Task: estimate the PBEsol result for BaNi2P2 (I4/mmm) (under biaxial strain of +2.4% in the (001) plane).
Answer: strain perpendicular to the (001) plane -2.750 %

In the lab, NiO (R-3m) shows a highest zone-centre phonon of 398.6 cm⁻¹ (295 K, infrared reflectivity).
Task: estimate the PBEsol result for NiO (P3m1) (remark: without LO-TO splitting).
Answer: highest phonon wavenumber at q = 0 (without LO–TO splitting) 477 cm⁻¹

Q: What does rVV10 give for As3S6Sc (R3m)?
A: The formation energy from the elements is -0.66 eV atom⁻¹.

Task: estimate the MS2 result for NOSb (Cc) (under biaxial strain of -0.5% in the (001) plane).
Answer: theoretical smallest direct gap 2.078 eV

Q: What does PBEsol give for Ag3BiCd2O6 (C2/m) (under biaxial strain of -2% in the (010) plane)?
A: The average DOS within approximately ±0.4 eV of the Fermi level is 0.233 states/eV per atom, the elastic strain energy is 8.019 meV atom⁻¹ and the direction-averaged in-plane stress σip (positive for tension) is -4.168 GPa.

Task: estimate the PBEsol result for CN2OZr4 (P2/m).
Answer: B0 243 GPa

Measurements on HfO2 (P21/c) find a volume of 11.53 Å³/atom (diffraction).
Task: estimate the r2SCAN result for m-HfO2.
Answer: average volume per atom 11.5 Å³/atom

Task: estimate the r²SCAN+SOC result for Mo8W (I4/mmm) (under biaxial strain of +3.6% in the (100) plane).
Answer: theoretical bandgap energy 0.00 eV

Q: What does r2SCAN give for ZrTiCo2Cu2In2 (P-4m2) (remark: without LO-TO splitting)?
A: The highest phonon wavenumber at q = 0 (without LO–TO splitting) is 237 cm⁻¹.

Q: What does RPA@r²SCAN give for ordered Sr0.5Ca0.5O (P4/mmm)?
A: The formation energy from the elements is -3.09 eV atom⁻¹.

Task: estimate the PET-OMat-S (machine-learned potential) result for ordered Ti2.5Hf0.5Sb (P-4m2).
Answer: B0 106 GPa

Q: What does PET-MAD-S 1.6 (machine-learned potential) give for CsF6NaSe (P312) (under biaxial strain of -1% in the (0001) plane)?
A: The average volume per atom is 19.9 Å³/atom.

Q: What does r2SCAN give for Na3O3Y (Pm-3m) (lattice fixed to that of Na3LaO3)?
A: The average nearest-neighbor distance ⟨dNN⟩ is 2.429 Å and the average distance from the Y site to its 6 nearest neighbors is 2.429 Å.

Task: estimate the PBEsol+DMFT result for RhSn2 (Fm-3m) (+1% biaxial strain in the (001) plane).
Answer: largest lasting magnetic moment of any d shell in the paramagnetic regime 0.000 μ_B, max. d-shell μ_inst 1.111 μ_B and quasiparticle mass enhancement 1.030

Q: What does r2SCAN give for Cu2PdZn3 (P4/mmm)?
A: The ρ0λ along c is 9.862 10⁻¹⁶ Ω m².

Experimentally, unstrained CaO3Si (wollastonite, P-1) has a static permittivity of 6.17 (293 K).
Task: estimate the LDA result for cubic CaO3Si perovskite (Pm-3m) ((110) biaxial strain, ε∥ = +4.5%, ε⊥ = 0).
Answer: static dielectric constant 43.3